Q: What does DFT-PBEsol give for orthorhombic MnCoSi (space group Pnma, No. 62)?
A: The density of states within about 0.4 eV of the Fermi level is 0.726 states/eV per atom, the spin polarisation near the Fermi level is -19.48 % and the largest spin moment on one atom is 2.734 μB.
In experiments on MnCoSi (Pnma), the ordered moment is 2.2 μB (for Mn, roughly, in the non-collinear state).

Task: estimate the DFT-PBEsol result for orthorhombic molybdenum(IV) oxide (space group Pbcn, No. 60).
Answer: density of states within about 0.4 eV of the Fermi level 0.399 states/eV per atom and energy relative to the Pa-3 structure -268.7 meV/atom

Task: estimate the optB86b-vdW result for tetragonal TiCoNiAl (space group P4_222, No. 93).
Answer: density of states within about 0.4 eV of the Fermi level 0.841 states/eV per atom

Task: estimate the optPBE-vdW result for orthorhombic cobalt digermanide (space group Cmce, No. 64) (+4.5% biaxial strain in the (100) plane).
Answer: density of states within about 0.4 eV of the Fermi level 0.535 states/eV per atom

Task: estimate the DFT-HSE06 result for Sb3S4 (space group P63/m).
Answer: density of states within about 0.4 eV of the Fermi level 0.331 states/eV per atom

Task: estimate the DFT-r2SCAN result for trigonal Hf3Zr2WN6 (space group P3m1, No. 156).
Answer: density of states within about 0.4 eV of the Fermi level 0.345 states/eV per atom, shear modulus (Hill average) 148.2 GPa, Young's modulus (Hill average) 377.7 GPa, elastic constant C11 513.2 GPa, elastic constant C12 171.4 GPa and elastic constant C13 155.5 GPa

Q: What does DFT-PBEsol give for monoclinic CuSn2Sb3 (space group Cc, No. 9) (at 1 GPa)?
A: The density of states within about 0.4 eV of the Fermi level is 0.168 states/eV per atom.

Task: estimate the r2SCAN+D3(BJ)-ATM result for MoNb2WSe8 (space group Pmm2).
Answer: density of states within about 0.4 eV of the Fermi level 0.475 states/eV per atom